Compound & Space group & Case & Functional & Remark & Result & measured \\
\hline
lithium gallate & P4/mmm, No. 123 & +1.6% uniaxial strain along [001] & PBEsol+D3(BJ) & - & lowest optical phonon at the zone centre (negative if imaginary) 175.3 cm⁻¹ & - \\
sodium bismuth titanate & R3, No. 146 & - & PBEsol & - & energy of formation -2.53 eV per atom & - \\
lithium arsenide & P63/mmc, No. 194 & - & PBE & - & static permittivity 12.4 & - \\
molybdenum & Im-3m, No. 229 & - & PBEsol & - & bulk modulus 282 GPa & bulk modulus = 261 GPa (bcc) \\
BaPbGe2O6 & P4/mmm, No. 123 & - & PBEsol & - & energy of formation -1.82 eV per atom & - \\
FeCo3PtNi3 & P-4m2, No. 115 & +0.8% uniaxial strain along [001] & MACE-MPA-0 (machine-learned potential) & - & energy relative to the unstrained cell 0.412 meV/atom; uniaxial stress, positive in tension 1.426 GPa & - \\
Al3PAs2 & I-4m2 & -1.5% uniaxial strain along [100] & PBE & - & lowest optical phonon at the zone centre (negative if imaginary) 91.25 cm⁻¹; mean electronic relative permittivity 8.970; long-wavelength refractive index (mean over directions) 2.995 & - \\
Zn5S4Se & R3m, No. 160 & - & PET-OMat-S (machine-learned potential) & without LO-TO splitting & top optical phonon 325 cm⁻¹ & - \\
Sc2InAlN4 & C2/m, No. 12 & +0.8% uniaxial strain along [100] & PBEsol & doubtful: the k-points may have missed a band edge, or a crossing of bands & hole mass (harmonic mean over directions) 0.715 m_e & - \\
MgSnO3 & R32 & -2.4% uniaxial strain along [11-20] & HSE06@PBE & - & computed band gap 4.02 eV & MgSnO3 (phase not stated): optical gap = 3.38 eV (film, direct allowed, spray-deposited from 1:1 Mg:Sn solution, annealed at 500 C, Tauc plot) \\
tin monoxide & Fm-3m, No. 225 & - & PBE & - & volume 16.8 Å³ per atom & SnO (P4/nmm): volume = 18.13 Å³/atom (296 K, diffraction) \\
Sn3GeSi & R3m, No. 160 & - & GFN1-xTB (tight binding) & without LO-TO splitting & top optical phonon 375 cm⁻¹ & - \\